TiNb (P3m1)
functional: PBEsol
cell volume per atom: 17.3 A^3/atom

monoclinic ZnSiO₃ (zinc metasilicate) (C2/m), -2.4% biaxial strain in the (010) plane
functional: PBE
cell volume per atom: 9.5 A^3/atom
expt.: unstrained ZnSiO3 (C2/c): volume = 11.05 Å³/atom (diffraction)